LiGaCl4 (C2/m), sheet, 3 layers by r²SCAN -> electron affinity 4.35 eV
TiSnO₄(100) slab (Cmmm, No. 65), 10.0 Å thick by SCAN -> electron affinity 6.52 eV
Ge₂N₂O(010) slab (Cmc2₁, No. 36), 8.8 Å thick by HSE06@PBE -> electron affinity 4.56 eV
hexagonal ZnS(112̄0) slab, 9.5 Å thick by HSE06@PBE -> electron affinity 3.12 eV; vs experiment: ZnS (phase not stated): electron affinity = 3.9 eV (300 K)
beta-CsCl(001) slab, 13.8 Å thick by PBEsol -> electron affinity 1.09 eV
Ba₂SnO₄(001) slab (I4/mmm, No. 139), 20.2 Å thick by r2SCAN+rVV10 -> electron affinity 1.11 eV
KAg₂AsO₄(100) slab (I4̄2m, No. 121), 14.7 Å thick by PBEsol -> electron affinity 4.81 eV
AgInSe₂(100) slab (P4/nmm, No. 129), 7.9 Å thick by PBEsol -> electron affinity 4.53 eV
SnPtSe₄ (C2/m, No. 12), 2D sheet, 2 monolayers by PBE+D3(BJ) -> electron affinity 4.77 eV
HfTiO₄, (100) slab, thickness t ≈ 12 Å (ordered-cell indices), Te substitution at the outermost O sites by r²SCAN -> electron affinity 4.63 eV
LaSO(110) slab (Cmce, No. 64), 8.1 Å thick by PBE0@PBE -> electron affinity 1.00 eV
Mo₄SSe₇ (Cm, No. 8), 2D sheet, 2 monolayers by LDA (remark: doubtful) -> electron affinity 4.13 eV
orthorhombic PbF₂(010) slab, 7.7 Å thick by r²SCAN -> electron affinity 1.97 eV
ScBiSb₂Te₆, 2D sheet by PBE (remark: doubtful) -> electron affinity 3.85 eV
BiSbSTe₂ (R3m, No. 160), 2D sheet, 1 monolayer by PBE+D3 (remark: doubtful) -> electron affinity 4.89 eV
GaSb(110) slab, 4.4 Å thick by LDA -> electron affinity 4.20 eV; vs experiment: electron affinity = 4.06 eV (single crystal, (110) face, photoelectric threshold minus gap)
MgSiP₂(010) slab (Pna2₁, No. 33), 8.1 Å thick by LDA -> electron affinity 4.04 eV
orthorhombic ZnSiN₂(100) slab, 5.2 Å thick by PBEsol -> electron affinity 3.31 eV
Si2N2O, (110) film, about 9 Å thick, with As for the outermost N by PW91 -> electron affinity 4.58 eV
WMoSe₄ (Pmmn, No. 59), 2D sheet, 4 monolayers by BLYP -> electron affinity 3.73 eV
Sb₂Te₂Se, 2D sheet by PBE+D3 -> electron affinity 4.13 eV
PbV₂O₆ (C2/m, No. 12), 2D sheet, 1 monolayer by rev-vdW-DF2 -> electron affinity 5.51 eV
hexagonal MoTe₂, 2D sheet, 2 monolayers by rVV10 -> electron affinity 4.02 eV; vs experiment: MoTe2 (P63/mmc): electron affinity = 4.14 eV (film, 5.6 nm, UPS valence edge combined with the Tauc gap)
Ge(111) slab, d_slab = 19.7 Å, hydrogen termination by r²SCAN -> electron affinity 3.95 eV
Al₂In₄Te₃Se₃, 2D sheet by r²SCAN (remark: doubtful) -> electron affinity 3.80 eV
MgBeO₂(112̄0) slab (P3m1, No. 156), 13.5 Å thick by HSE06@PBE -> electron affinity 1.53 eV
Ga3Al2P2As3 (R3m), (11-20) surface, 4.0 Å film by PBE+D3 -> electron affinity 3.75 eV
In₄S₃Te₃ (Cm, No. 8), 2D sheet, 2 monolayers by LDA (remark: doubtful) -> electron affinity 5.49 eV
Mg₄CdSe₅(112̄0) slab (R3m, No. 160), 6.4 Å thick by LAK -> electron affinity 3.36 eV
MgZr₂O₅(001) slab (Cmcm, No. 63), 10.4 Å thick by PBE -> electron affinity 1.51 eV
SrCa2F6, (110) film, about 10 Å thick ({111} on the underlying cubic axes), with Br for the outermost F by PBE -> electron affinity 3.26 eV
CdGeI₆ (P312, No. 149), 2D sheet, 3 monolayers by PBE+D3(BJ) -> electron affinity 5.95 eV